First-principles data

Ga3AuSc2 (space group No. 156) was studied in PET-MAD-S 1.6 (machine-learned potential), where its atomic volume equals 18 Å³ per atom.
VNbF6 (space group No. 139) was studied in PBEsol, where its density of states within about 0.4 eV of the Fermi energy equals 0.522 states/eV per atom and its highest spin magnetic moment among all atomic sites equals 1.983 Bohr magnetons.
Within r2SCAN, TiFeB2 (space group Amm2) is found to have a formation energy from the elements of -0.6 eV/atom.
Heusler-type Mn3Si was studied in HISS, where its total magnetic moment per atom equals 3.1 μB/atom.
Within SevenNet-0 (machine-learned potential), BaRh2Zn3 (space group P6/mmm) (remark: doubtful: it relaxed to a cell whose proportions differ from the given one's by over 8%; without LO-TO splitting) is found to have a maximum zone-center phonon frequency (no LO-TO splitting) of 187 1/cm.
Within PBEsol, ReNi5 (space group P-62m) is found to have a lowest optical phonon frequency at Γ (imaginary shown as negative) of 144.6 1/cm.
SnPb2Br6 (space group No. 166) was studied in LDA, where its atomic volume equals 32 Å³ per atom.
B4P2AsSb (space group Amm2) was studied in AM05, where its atomic volume equals 13 Å³ per atom.
Within MS0, AlGa4Sb4As (space group No. 119) is found to have a formation energy from the elements of -0.2 eV/atom.
WO3 (space group Pm-3m) (+3.6% biaxial strain in the (111) plane) was studied in HSE06 (remark: without LO-TO splitting), where its maximum zone-center phonon frequency (no LO-TO splitting) equals 568 1/cm.
Rb3FrI4 (space group No. 65) was studied in PBEsol, where its harmonic mean of the directional hole effective masses equals 1.056 mₑ, its G_VRH equals 4.92 GPa, its VRH-averaged elastic modulus E equals 12.81 GPa, its VRH Poisson's ratio equals 0.300 and its polycrystalline longitudinal elastic wave velocity vl equals 2.076 km s⁻¹.
CuAgO2 (space group No. 47) was studied in PBEsol, where its atomic volume equals 13 Å³ per atom. As measured, CuAgO2 (R-3m) has a volume of 12.39 Å³/atom (diffraction).
Ba2AgCu (space group P4/mmm) was studied in r2SCAN, where its atomic volume equals 32 Å³ per atom.
LaZn3In (space group I4mm) was studied in PBEsol, where its formation energy from the elements equals -0.4 eV/atom.
Within HSE06+D3(BJ), VS2 (space group No. 186) (remark: not the ground state; doubtful) is found to have a computed band gap of 0.0 eV.
Within r2SCAN, γ-Ge3N4 (space group No. 227) is found to have an atomic volume of 10 Å³ per atom.